Experiment gives YInO3 (P63cm) a static permittivity of 10 (295 K, impedance spectroscopy).
Task: estimate the B3LYP result for YInO3 [P6_3cm].
Answer: static εr 13.1

Q: What does r²SCAN give for rutile-type ZnF2?
A: The static εr is 7.5.

In the lab, Se (P3221) shows a static permittivity of 8.5 (trigonal).
Task: estimate the GGA-PBE result for trigonal Se [P3221].
Answer: static εr 10.3

Task: estimate the BLYP result for orthorhombic CuGeO3 [Pmma] (remark: it relaxed far from the starting structure).
Answer: static εr 5.9

Experiment gives Ba3MgNb2O9 (P-3m1) a static permittivity of 33 (hexagonal perovskite, ceramic, at 1 kHz).
Q: What does r²SCAN give for Ba3MgNb2O9 [P-3m1]?
A: The static εr is 38.2.

Experimentally, NaI (Fm-3m) has a static permittivity of 7.26 (NaCl type, infrared reflectivity oscillator fit).
Q: What does GGA-PBE give for NaI [Fm-3m]?
A: The static εr is 8.3.

Measurements on Li2B4O7 (I41cd) find a static permittivity of 9.5 (single crystal, (110)-cut <001>-propagation SAW substrate).
Task: estimate the BLYP result for Li2B4O7 [I41cd].
Answer: static εr 5.6

Experimentally, GeS (Pnma) has a static permittivity of 25.1 (along c).
Task: estimate the LDA result for alpha-GeS.
Answer: static εr 33.5

Experimentally, NaCl (Fm-3m) has a static permittivity of 5.9 (halite, at 1 MHz).
Q: What does GGA-PBEsol give for rock-salt NaCl [Fm-3m]?
A: The static εr is 6.0.

Measurements on AgI (F-43m) find a static permittivity of 10 (sphalerite).
Task: estimate the B3LYP result for zinc-blende AgI.
Answer: static εr 7.2

In experiments on CuFe2O4 (phase not stated), the static permittivity is 9.29 (298 K, at 6.6 cm wavelength, quenched from 1000 °C).
Q: What does r2SCAN+U, with PBEsol+U's ε∞ give for inverse spinel CuFe2O4 [Imma]?
A: The static εr is 16.6.

Measurements on BaWO4 (I41/a) find a static permittivity of 8.4 (powder, microwave permittivity measurement).
Q: What does r2SCANh give for scheelite-type BaWO4 [I41/a]?
A: The static εr is 8.5.

Measurements on LiMgPO4 (Pnma) find a static permittivity of 6.4 (ceramic, microwave, sintered at 950 C for 2 h).
Task: estimate the HSEsol result for LiMgPO4 [Pnma].
Answer: static εr 7.1

When BaSO4 (Pnma) is measured, the static permittivity is 7.65 (barite, single crystal, principal axis 1).
Q: What does r2SCAN0 give for BaSO4 [Pnma]?
A: The static εr is 10.4.

Experimentally, MoSe2 (P63/mmc) has a static permittivity of 17.8 (2H, in the basal plane, infrared reflectivity).
Q: What does r2SCAN+rVV10 give for 2H-MoSe2 [P6_3/mmc]?
A: The static εr is 13.2.

Experimentally, PbCuAsS3 (Pmn21) has a static permittivity of 40 (seligmannite, 295 K, at 2 GHz).
Q: What does PBE0 give for PbCuAsS3 [Pmn2_1]?
A: The static εr is 16.6.

When PbF2 (Fm-3m) is measured, the static permittivity is 29.3 (cubic).
Task: estimate the B3LYP result for beta-PbF2.
Answer: static εr 39.0

In the lab, Sr2YNbO6 (P21/c) shows a static permittivity of 32 (ceramic, microwave frequency).
Q: What does HSE give for Sr2YNbO6 [P21/c]?
A: The static εr is 31.9.

In experiments on LiGaO2 (Pna21), the static permittivity is 8.5 (for longitudinal-wave transducer element).
Task: estimate the revPBE+D3 result for LiGaO2 [Pna21].
Answer: static εr 6.9

As measured, CsCl (Pm-3m) has a static permittivity of 7.2.
Q: What does LDA give for B2 CsCl?
A: The static εr is 7.3.

When CaMoO4 (I41/a) is measured, the static permittivity is 10.79 (scheelite, tetragonal, ceramic, microwave dielectric measurement).
Task: estimate the r2SCAN+D4 result for powellite (CaMoO4).
Answer: static εr 10.8

In experiments on PbS (Fm-3m), the static permittivity is 169 (rock salt).
Q: What does revPBE+D3 give for galena (PbS) [Fm-3m]?
A: The static εr is 114.0.

When CaGa2O4 (phase not stated) is measured, the static permittivity is 10.6 (ceramic, at microwave frequency, sintered at 1275 C).
Task: estimate the revPBE+D3 result for CaGa2O4 [Pna2_1].
Answer: static εr 12.7

As measured, SrO (Fm-3m) has a static permittivity of 13.
Q: What does PBE0 give for rock-salt SrO [Fm-3m]?
A: The static εr is 17.4.